DFT results

r²SCAN gives cesium copper iodide (Cs3Cu2I) [#123] a mean atomic volume of 44 Å3/atom.
r²SCAN predicts that Zn4TeSSe2 [Cm] (+2.4% uniaxial strain along [010]) has a mean atomic volume of 24 Å3/atom.
GGA-PBEsol predicts that V2Ir [I4/mmm] has a mean atomic volume of 13 Å3/atom.
MACE-MPA-0 (machine-learned potential) gives the Co-Pt-Zn compound CoPt5Zn4 [#123] a mean atomic volume of 14 Å3/atom.
PET-OMAD-S (machine-learned potential) gives ilmenite-type MgGeO3 (uniaxial strain ε = -1% along [1-100]) a mean atomic volume of 10 Å3/atom. Experimentally, unstrained MgGeO3 (R-3) has a volume of 9.67 Å³/atom (diffraction).
MS2 predicts that Pb4 Po3 Te1 [#221] has a mean atomic volume of 35 Å3/atom.
PET-OMAD-S (machine-learned potential) gives lanthanum iridium oxide (La2IrO5) [#87] (at 2.5 GPa) a mean atomic volume of 14 Å3/atom.
LDA predicts that tetragonal rutile SnO2 (-1.5% equibiaxial strain in (100)) has a mean atomic volume of 12 Å3/atom. Measurements on unstrained SnO2 (P42/mnm) find a volume of 11.91 Å³/atom (diffraction).